First-principles data

Rb2AgRhH6 (P-3m1) by LDA → mean electron mass 0.73 electron masses
orthorhombic CdZnSnO4 (Imma) by evGW0@PBEsol → theoretical band gap 1.85 eV
In4PAs3 (C2/m) by PET-OMat-S (machine-learned potential) → shear modulus (Hill average) 21.33 GPa, Young's modulus (Hill average) 57.08 GPa, Poisson's ratio (Hill average) 0.338, longitudinal speed of sound in a polycrystal 3.685 km/s, transverse speed of sound in a polycrystal 1.823 km/s, elastic Debye temperature 213.8 K
cubic In4PTe3 (Pm-3m) by GGA-PBEsol → density of states within about 0.4 eV of the Fermi level 0.318 states/eV per atom, shear modulus (Hill average) 24.33 GPa, Young's modulus (Hill average) 63.66 GPa, highest zone-centre vibration of the computed cell 150.0 cm⁻¹, Poisson's ratio (Hill average) 0.308, longitudinal speed of sound in a polycrystal 3.611 km/s
Fe2CoGe (P4/mmm), on the lattice of Fe2SiGe by GGA-PBEsol → net moment 1.03 μB per atom [experiment: unstrained Fe2CoGe (F-43m): saturation moment per atom = 1.25 μB (polycrystal, 5 K, SQUID magnetometry at 5 T)]
tetragonal DyRuSi3 (I4mm) by LDA+U → spin polarisation near the Fermi level -7.51 %, largest spin moment on one atom 4.942 μB
tetragonal MgZrZn (P4/nmm) by r²SCAN → density of states within about 0.2 eV of the Fermi level 0.540 states/eV per atom, Drude plasma energy (mean over directions) 4.279 eV, Drude plasma energy (in the basal plane) 4.870 eV, Drude plasma energy (along c) 2.737 eV, resistivity times mean free path, ρλ (mean over directions) 14.93 10⁻¹⁶ Ω m², resistivity times mean free path, ρλ (in the basal plane) 11.66 10⁻¹⁶ Ω m²
monoclinic AlBP2 (Cm) by GLLB-SC → theoretical band gap 1.19 eV